DFT results

## vanadium monoselenide (VSe) (P6₃/mmc), biaxially strained by -1% in the (0001) plane
r²SCAN results
remark: not the ground state
theoretical band gap: 0.0 eV

## Be₂MgS₃ (Cc)
LC-ωPBE results
theoretical band gap: 8.9 eV

## Cu₆Sc₂Ge (C2/m)
r²SCAN results
density of states within about 0.2 eV of the Fermi energy: 0.485 states/eV per atom

## AlRh₂W (P4/mmm)
vdW-DF-cx results
remark: doubtful: it includes the strain energy of another functional's geometry
E_form: -0.6 eV atom⁻¹

## InCaI₃ (Cmcm)
vdW-DF3-opt1 results
E_form: -1.5 eV atom⁻¹

## ordered Cu₂Zn₀.₅Cd₀.₅SiS₂Se₂ (P1), under uniaxial strain of +1% in the [010] direction, other dimensions fixed
MACE-MPA-0 (machine-learned potential) results
strain energy per atom: 0.637 meV atom⁻¹
tension-positive uniaxial stress: 0.979 GPa

## Cu₃Pt (Pm-3m), uniaxial strain ε = +1.5% along [110]
HSE results
atomic volume: 13 Å3/atom

## Cd₄PbSe₅ (I4/mmm)
PET-MAD-S 1.6 (machine-learned potential) results
remark: without LO-TO splitting
highest Γ-point phonon frequency: 173 1/cm

## CdCsN₃O₆ (R3)
GGA-PBEsol results
static dielectric constant: 7

## Ir3Au (P4/mmm)
PET-OMat-S (machine-learned potential) results
Debye temperature from elastic constants: 299.7 K

## ZrNbC2 (P-3m1)
HSEsol results
incompressibility: 293 GPa

## ZrGeSi₂O₈ (P3)
r²SCAN results
remark: doubtful
m_h* (harmonic average over directions): 2.584 m_0

## MnBeTe₂ (I-42d)
r²SCAN results
remark: not the ground state
E_form: -0.5 eV atom⁻¹

## AlZr₆Si (P-6m2)
PET-OMAD-S (machine-learned potential) results
modulus of rigidity (Hill average): 25.43 GPa
isotropic Young's modulus in the Voigt–Reuss–Hill (VRH) scheme: 70.68 GPa
stiffness matrix element C11: 133.4 GPa
stiffness matrix element C12: 116.4 GPa
stiffness matrix element C13: 69.72 GPa
stiffness matrix element C33: 183.1 GPa

## C₆H₂B₂Cl₂Se₄ (P-1), biaxially strained by -2% in the (001) plane
HSE06+D3(BJ) results
theoretical min. direct gap: 3.860 eV

## ScSbGa2O6 (R3), on the lattice of ScSbIn2O6
r²SCAN results
mean NN distance: 1.958 Å
average of the 6 shortest interatomic distances from the Ga site: 2.159 Å

## LaY3As4 (Cmmm)
r²SCAN results
density of states within about 0.2 eV of the Fermi energy: 0.065 states/eV per atom

## SbOBr3 (C2/m)
r2SCAN+D3(BJ) results
E_form: -0.8 eV atom⁻¹

## Rh₁₀WCr (Cm)
HSE results
theoretical band gap: 0.0 eV

## SrFe2Se4 (I4/m), +1.6% biaxial strain in the (001) plane
v2-sregTM results
magnetization M: 0.6 μB/atom

## HfNb3Si2Ge2 (Pm)
GGA-PBEsol results
atomic volume: 16 Å3/atom

## H-type lanthanum disilicate, uniaxial strain ε = +1.5% along [010]
r²SCAN results
lattice parameter along the a axis: 6.807 Å
cell length b: 6.977 Å
length of lattice vector c: 12.48 Å
ρ_calc: 5.037 g/cm3
mean NN distance: 1.765 Å
distance from silicon to the closest atom in its first coordination shell: 1.600 Å
experiment: La2Si2O7 (P-1): a = 6.811, b = 6.866, c = 12.502 Å (single crystal, single-crystal diffraction, on the paper's own axes); unstrained La2Si2O7 (monoclinic, P21/c): density 4.85 g/cm³

## C3H9In (P42/n), at 1.5 GPa
rVV10 results
ΔV/V: -9.727 %

## ZnLiNaS₂ (P3m1)
RPA@r2SCAN results
E_form: -1.4 eV atom⁻¹